Calculated properties

At the GFN1-xTB (tight binding) level, SnSi3Ge4 in Amm2 shows a mean atomic volume of 24.1 Å^3/atom. According to PBEsol, CO2 in P3221 (at 7.5 GPa) (remark: without LO-TO splitting) has a highest optical phonon frequency at Γ of 1209 cm⁻¹. When CO2 (alpha-CO2 (cubic), Pa-3) is measured, the highest zone-centre phonon is 2344 cm⁻¹ (film, 65 K, infrared transmission spectroscopy). At the MACE-MPA-0 (machine-learned potential) level, MgZr4O8 in R-3m shows a c44 of 27.76 GPa, a Poisson's ratio from the Hill-averaged bulk and shear moduli of 0.321, a polycrystalline P-wave velocity of 5.848 km s⁻¹, a vt (polycrystal) of 3.001 km s⁻¹ and a θD^el of 414.5 K. At the PET-OMat-S (machine-learned potential) level, a 2D slab of indium selenide (InSe) shows a lowest optical-branch frequency at the BZ center (negative for an imaginary mode) of 31.17 cm⁻¹.